Computed values

We ran HSE06 on Zn2Pr4P2O5 (R-3m) (remark: 4f levels left out) and found that its calculated minimum direct energy gap is 2.14 eV.
We ran HSE06 on Ca2P2Se6 (P2_1/c) and found that its calculated minimum direct energy gap is 3.20 eV.
As measured, GaAs0.5P0.5 (alloy, F-43m) has a smallest direct gap of 2.04 eV (polycrystal, 1e+17 carriers per cm³, 300 K, electroreflectance). When CuAu-ordered GaAs0.5P0.5 is calculated with HSE06, the calculated minimum direct energy gap is 2.00 eV.
When NeArAs4O6 (P6/mmm) is calculated with HSE06, the calculated minimum direct energy gap is 4.66 eV.
When ThAgAsO (P4/nmm) is calculated with HSE06+D3, the calculated minimum direct energy gap is 0.54 eV and the crystal density is 10.29 g/cc.
When LiZnVO4 (lithium zinc vanadium oxide) (R-3) is calculated with HSE06, the calculated minimum direct energy gap is 5.12 eV.
We ran HSE06 on Cs2RbYF6 (Fm-3m) and found that its calculated minimum direct energy gap is 8.44 eV.
When Pb2O5Se (C2/m) is calculated with HSE06, the calculated minimum direct energy gap is 4.02 eV.
In the lab, CuGaO2 (Pna21) shows a band gap of 1.47 eV (powder, diffuse reflectance absorption edge). We ran HSE06 on 2H-CuGaO2 (P63/mmc) and found that its calculated minimum direct energy gap is 3.82 eV.
We ran HSE06 on Li2CaO2 (lithium calcium oxide) (P-3m1) and found that its calculated minimum direct energy gap is 6.64 eV.
We ran HSE06 on Ca3Sb2 (Pnma) and found that its calculated minimum direct energy gap is 1.34 eV.
We ran HSE06 on Ca2CuCd2P3 (calcium copper cadmium phosphide) (P6_3/mmc) and found that its calculated minimum direct energy gap is 1.49 eV.
As measured, VPbO3Cl (Pnma) has a band gap of 2.25 eV (powder, diffuse reflectance). We ran r²SCAN+rVV10 on VPbO3Cl (P2_1/c) (without spin polarization) and found that its calculated minimum direct energy gap is 1.76 eV.
As measured, CuAlS2 (chalcopyrite, I-42d) has a band gap of 3.49 eV (direct). We ran HSE06 on CuAlS2 (copper aluminum sulfide) (Pmc2_1) and found that its calculated minimum direct energy gap is 2.93 eV.
When TcTlO4Cl2 (I-4) is calculated with HSE06, the calculated minimum direct energy gap is 3.53 eV.
When Rb3Au3Sb2 (rubidium gold antimonide) (R-3m) is calculated with HSE06, the calculated minimum direct energy gap is 1.70 eV.
We ran HSE06 on KTlF2 (potassium thallium fluoride) (P2_1/c) and found that its calculated minimum direct energy gap is 4.56 eV.
When Hf2N2S (P-3m1) is calculated with HSE06, the calculated minimum direct energy gap is 3.01 eV.
When GaSbO4 (P-421m) is calculated with HSE06, the calculated minimum direct energy gap is 3.09 eV.
We ran HSE06 on cubic perovskite MgCsF3 and found that its calculated minimum direct energy gap is 9.09 eV.
When BeGaAlTe4 (beryllium gallium aluminum telluride) (I-4) is calculated with HSE06, the calculated minimum direct energy gap is 2.35 eV.
We ran r²SCAN on Cs3Li2Y5O10 (cesium lithium yttrium oxide) (R3m) and found that its calculated minimum direct energy gap is 2.89 eV.
When HgSb2O6 (P-31m) is calculated with HSE06, the calculated minimum direct energy gap is 2.97 eV.
When Na2NiO2 (sodium nickel oxide) (Cmc2_1) is calculated with r²SCAN, the calculated minimum direct energy gap is 1.84 eV.